Formula  Space group  Case  Theory  Remark  Highest optical phonon frequency at Γ [cm^-1]  lab value
Cl6Hg2Mg  No. 12  -  r2SCAN+D3(BJ)  without LO-TO splitting  292  -
F6MgV2  No. 12  -  r2SCAN+D3(BJ)  not the ground state; without LO-TO splitting  488  -
Ni4W  No. 87  uniaxially strained by +2% along [100]  GGA-PBEsol  without LO-TO splitting  270  -
Ag2O7P2  No. 12  [001]–[010] shear strain: +1.12%  GGA-PBEsol  without LO-TO splitting  1087  -
ScZrCu6  P4/mmm  -  GGA-PBEsol  without LO-TO splitting  237  -
ordered Si0.5Sn0.5  No. 58  -  r²SCAN  without LO-TO splitting  459  -
Bi2Sc3  No. 166  -  HSE  without LO-TO splitting  263  -
AgAuNi2  No. 225  -  GGA-PBEsol  without LO-TO splitting  218  -
CoGeMg  No. 129  under biaxial strain of +1.5% in the (001) plane, other dimensions fixed  optPBE-vdW  without LO-TO splitting  266  -
L10 FeNi  No. 123  [001]–[100] shear strain: +3.6%  EAM (force field)  without LO-TO splitting  303  -
Be2CdZnTe4  P3m1  -  r²SCAN  without LO-TO splitting  478  -
CoGeIrTi  No. 119  under uniaxial strain of +2% in the [001] direction, other dimensions fixed  r²SCAN  without LO-TO splitting  292  -
GaNi3Si2  No. 191  -  MACE-MPA-0 (machine-learned potential)  without LO-TO splitting  384  -
Au4Al3  I4/mmm  -  GGA-PBEsol  without LO-TO splitting  350  -
HfRuTiSi2  I-4m2  -  HSE  without LO-TO splitting  540  -
hexagonal CdTe  -  -  r²SCAN  without LO-TO splitting  142  CdTe (F-43m): highest zone-centre phonon = 141 cm⁻¹ (Raman scattering)